| formula | space group | case | theory | remark | result | measured |
|---|---|---|---|---|---|---|
| copper molybdenum fluoride (CuMoF₆) | No. 148 | - | DFT (PBEsol) | doubtful: the result may have an error that comes from the set-up or the analysis | largest local magnetic moment (spin contribution) 0.694 μ_B | - |
| CaNiO₃Pt₃S₅ | No. 8 | - | r2SCAN+rVV10 | not the ground state | largest local magnetic moment (spin contribution) 1.442 μ_B | - |
| BaMnOsO6 | P312 | -1.5% biaxial strain in the (0001) plane | r2SCAN meta-GGA | - | largest local magnetic moment (spin contribution) 2.826 μ_B; elastic strain energy 5.161 meV/atom; average of the two in-plane principal stresses (tension taken as positive) -3.731 GPa | - |
| Ca-Mg-Co-Ni compound CaMg₂Co₆Ni₃ | No. 166 | - | DFT (PBE) | - | largest local magnetic moment (spin contribution) 1.550 μ_B | - |
| La5CoPb3 | P63/mcm | - | DFT (PBE) | - | largest local magnetic moment (spin contribution) 0.000 μ_B | - |
| copper sulphate | No. 82 | using the AgSO₄ cell parameters | AM05 | - | largest local magnetic moment (spin contribution) 0.549 μ_B | unstrained CuSO4 (CuSO4 type, Pnma): ordered moment = 0.8 μB (for Cu, neutron diffraction) |
| FeSbO4 | I41md | - | r2SCAN meta-GGA | - | largest local magnetic moment (spin contribution) 4.015 μ_B | - |
| CKO₅Pu | No. 194 | - | DFT (PBEsol) | - | largest local magnetic moment (spin contribution) 2.366 μ_B | - |
| M-type GdTaO4 | C2/c | - | PBEsol+SOC | - | largest local magnetic moment (spin contribution) 6.743 μ_B; maximum absolute local orbital moment 0.015 μ_B | - |
| cesium potassium chromium telluride (CsK₂Cr₃Te₆) | No. 12 | opposite spins on successive (001) layers | DFT (PBEsol) | - | largest local magnetic moment (spin contribution) 2.870 μ_B; total energy with respect to the ferromagnetically initialized calculation -0.59 meV per Cr atom | - |
| cubic perovskite potassium nickel trifluoride | - | - | LAK | - | largest local magnetic moment (spin contribution) 1.727 μ_B | ordered moment = 2.2 μB (cubic, for Ni, 4.2 K) |
| TiVO4 | I-4m2 | - | HSE06 hybrid DFT | - | largest local magnetic moment (spin contribution) 1.098 μ_B | - |
| barium lanthanum cobalt oxide (Ba₂LaCo₃O₇) | No. 1 | - | r2SCAN meta-GGA | - | largest local magnetic moment (spin contribution) 2.490 μ_B | - |
| FeMoO₆Te | No. 18 | - | HSE06 hybrid DFT | not the ground state | largest local magnetic moment (spin contribution) 3.576 μ_B | - |
| Mo2VS4Se2 | P3m1 | - | rMGGAC | - | largest local magnetic moment (spin contribution) 1.130 μ_B | - |
| antifluorite potassium hexabromoosmate(IV) | - | uniaxial strain ε = +2% along [111] | HSE06 hybrid DFT | doubtful: the cells may be in different spin or electronic states, so their differences needn't come from the stated change | largest local magnetic moment (spin contribution) 1.620 μ_B | - |
| vanadium dioxide | No. 12 | using the MnO₂ cell parameters | HSE06 hybrid DFT | - | largest local magnetic moment (spin contribution) 0.889 μ_B | - |
| cesium potassium molybdenum chloride (Cs₂KMoCl₆) | No. 225 | - | DFT (PBEsol) | - | largest local magnetic moment (spin contribution) 2.374 μ_B; VRH Poisson's ratio 0.315; longitudinal sound speed in the polycrystalline material 3.106 km s⁻¹; isotropic aggregate VS 1.614 km s⁻¹; elastic-constant Debye temperature TD 171.7 K | - |
| gadolinium potassium sulfide (GdKS₂) | No. 166 | - | revPBE0 | - | largest local magnetic moment (spin contribution) 6.858 μ_B | - |
| lanthanum vanadium copper oxide (LaV₄Cu₃O₁₂) | No. 12 | - | PBE+U | - | largest local magnetic moment (spin contribution) 1.330 μ_B | - |
| beta-BiFeO3 | Pnma | at 4 GPa | r2SCAN meta-GGA | not the ground state | largest local magnetic moment (spin contribution) 4.139 μ_B | BiFeO3 (R3c) at ambient pressure: ordered moment = 3.75 μB (for Fe) |
| neptunium tetrabromide | No. 141 | - | HISS | - | largest local magnetic moment (spin contribution) 2.975 μ_B | - |
| SrFeAlSe4 | P4/nbm | at 3 GPa | HSE06 hybrid DFT | - | largest local magnetic moment (spin contribution) 3.827 μ_B | - |
| copper rhodium fluoride (CuRhF₆) | No. 148 | - | DFT (PBEsol) | - | largest local magnetic moment (spin contribution) 0.756 μ_B | - |
| lanthanum iron rhodium oxide (La₂FeRhO₆) | No. 148 | - | r2SCAN meta-GGA | - | largest local magnetic moment (spin contribution) 3.984 μ_B; median optical transition energy 4.567 eV | - |
| nickel(II) carbonate | No. 167 | uniaxial strain ε = -1% along [11̄00] | DFT (PBEsol) | not the ground state | largest local magnetic moment (spin contribution) 1.589 μ_B; elastic strain energy 0.726 meV/atom; σ (uniaxial, tension positive) -2.423 GPa | NiCO3 (R-3c): ordered moment = 1.9 μB (for Ni, at 4.5 K, by neutron diffraction, on a powder) |
| BCrF₆In | No. 1 | magnetic configuration: parallel | LDA+U | - | largest local magnetic moment (spin contribution) 3.779 μ_B | - |
| lithium scandium osmium oxide (LiSc₂OsO₆) | No. 14 | - | HSE06 hybrid DFT | - | largest local magnetic moment (spin contribution) 2.194 μ_B | - |
| FeGeAl | I4mm | - | HSE06 hybrid DFT | - | largest local magnetic moment (spin contribution) 1.519 μ_B | - |
| AgNiI4 | C2 | - | GAM | - | largest local magnetic moment (spin contribution) 1.160 μ_B | - |
| barium scandium iron oxide (Ba₂ScFeO₆) | No. 225 | - | r2SCAN meta-GGA | - | largest local magnetic moment (spin contribution) 2.505 μ_B | - |
| Th3P4-type S₄Sm₃ | - | - | TM | - | largest local magnetic moment (spin contribution) 5.188 μ_B | - |